We ran GGA-PBEsol on Na2MgGeTe4 [I-4] and found that its lowest optical phonon frequency at Γ (imaginary shown as negative) is 27.22 cm⁻¹. When K6O2S [P-31m, #162] is calculated with GGA-PBEsol, the ΔEf is -1.03 eV/atom. When GeTiV [P4/nmm, #129] (sheared by +3.6% between the [001] and [110] axes) is calculated with HSE06 hybrid DFT, the density of states within about 0.2 eV of the Fermi energy is 0.432 states/eV per atom, the total energy per atom referenced to zero strain is 5.992 meV per atom and the shear stress τ is 3.597 GPa. When Cu8NiPt [P4/m, #83] ((001)-plane biaxial strain: +1.6%) is calculated with PET-MAD-S 1.6 (machine-learned potential), the total energy per atom referenced to zero strain is 2.735 meV per atom and the mean biaxial stress (tension positive) is 2.181 GPa. We ran GGA-PBEsol on ordered Rb1.5K0.5S [P-4m2, #115] and found that its ΔEf is -1.05 eV/atom. We ran GGA-PBEsol on NiO6Zn5 [C2/m, #12] (sheared by +3% between the [100] and [010] axes) and found that its net magnetization is 0.17 μB/atom. When La2NiPtZn4 [Amm2, #38] is calculated with HSE12, the density of states within about 0.2 eV of the Fermi energy is 0.323 states/eV per atom. When Co5MnPt2 [I4/mmm, #139] is calculated with optB86b-vdW, the ΔEf is -0.05 eV/atom. When β-GaS [P63/mmc] (+0.75% uniaxial strain along [0001]) is calculated with rev-vdW-DF2, the mean atomic volume is 21.8 Å³/atom. As measured, unstrained GaS (P63/mmc) has a volume of 21.57 Å³/atom (diffraction). We ran GGA-PBEsol on Ba2Bi2O2S3 [C2/m] (remark: doubtful) and found that its direction-averaged hole mass mh (harmonic mean) is 0.699 m_e. When GeLi2RaSe4 [I-42m, #121] is calculated with LDA+SOC, the electron band mass is 0.40 m_e. When Ag2BaF8Ti [P2/m, #10] ((100)-plane biaxial strain: -0.75%) is calculated with GGA-PBEsol, the mean atomic volume is 15.6 Å³/atom. We ran HSE06 hybrid DFT on AlBN2 [Pm, #6] ((100) plane strained biaxially by +1.5%, remaining dimensions unchanged) and found that its theoretical smallest direct gap is 4.498 eV. When Pb2S3Zn [Immm, #71] is calculated with MACE-MPA-0 (machine-learned potential), the mean atomic volume is 23.5 Å³/atom. When Mg2KInS4 [I-42m] is calculated with GGA-PBEsol (remark: doubtful), the direction-averaged hole mass mh (harmonic mean) is 0.960 m_e. When O6PtSrW [P312, #149] is calculated with DFT-LDA, the C13 is 79.15 GPa, the C33 is 104.5 GPa, the C44 is 44.64 GPa, the ν (Hill average) is 0.337, the longitudinal wave speed cL in a polycrystal is 4.613 km/s and the transverse elastic wave velocity in the polycrystal is 2.287 km/s. We ran PBEsol+SOC on BaCuPtZn [R3m, #160] (remark: doubtful) and found that its Fermi velocity averaged over the Fermi surface is 4.507 10⁵ m/s. We ran GGA-PBEsol on AsAuSn [R3m, #160] (remark: without LO-TO splitting) and found that its top zone-centre optical mode is 273 cm⁻¹. We ran revTPSS on zinc-blende gallium antimonide [F-43m, #216] and found that its mean atomic volume is 28.7 Å³/atom. We ran r2SCAN meta-GGA on ordered Sc2Sn0.5Si0.5O2 [Cmmm, #65] and found that its density of states within about 0.4 eV of the Fermi energy is 0.172 states/eV per atom and its highest Gamma-point phonon wavenumber of the calculated cell is 710.3 cm⁻¹. When beta-niobium monohydride is calculated with PBEsol+DMFT, the largest paramagnetic-state d-shell local moment at long times is 0.050 μ_B, the maximum short-time (τ = 0) d-shell moment is 1.700 μ_B and the quasiparticle mass renormalization is 1.096. When SrPt2Zn3 [P6/mmm] is calculated with DFT-LDA, the ΔEf is -0.60 eV/atom. We ran r2SCAN+D3(BJ) on W2ReS5Te [Cm] and found that its ΔEf is -0.67 eV/atom. When AsMgScY2 [P4/mmm, #123] is calculated with GGA-PBEsol, the ΔEf is -0.39 eV/atom. We ran MGGAC on GePbSi2Sn4 [Cm, #8] and found that its density of states within about 0.4 eV of the Fermi energy is 0.069 states/eV per atom. When bismuth niobate (BiNbO4) [C2/c, #15] is calculated with HSE06 hybrid DFT (remark: without LO-TO splitting), the top zone-centre optical mode is 775 cm⁻¹. In the lab, BiNbO4 (Pnna) shows a highest zone-centre phonon of 894 cm⁻¹ (powder, Raman scattering at room temperature). We ran PET-MAD-S 1.6+D3(BJ) (machine-learned potential) on CsRb2YI6 [R3] and found that its bulk modulus B is 10 GPa. We ran PET-OMAD-S (machine-learned potential) on magnesium boron nitride (Mg3BN3) [P4/mmm, #123] (sheared by +3.6% between the [110] and [001] axes) and found that its total energy per atom referenced to zero strain is 1.674 meV per atom and its shear stress τ is 1.337 GPa. We ran WC on F4Rb2V [I4/mmm, #139] ((001)-plane biaxial strain: +0.5%) and found that its net magnetization is 0.00 μB/atom. When CsCl-type cobalt monosilicide (sheared by +4.5% between the [001] and [110] axes) is calculated with r2SCAN meta-GGA (remark: without LO-TO splitting), the top zone-centre optical mode is 339 cm⁻¹. In the lab, unstrained CoSi (B20 cubic, P213) shows a highest zone-centre phonon of 423.4 cm⁻¹ (single crystal, 40 K, inelastic neutron scattering). When Al3Fe2 [P-3m1, #164] is calculated with PET-OMat-S (machine-learned potential) (remark: not the ground state), the bulk modulus B is 85 GPa. When CaCu2GeS4 [I222, #23] is calculated with r2SCAN meta-GGA (remark: without LO-TO splitting), the top zone-centre optical mode is 393 cm⁻¹.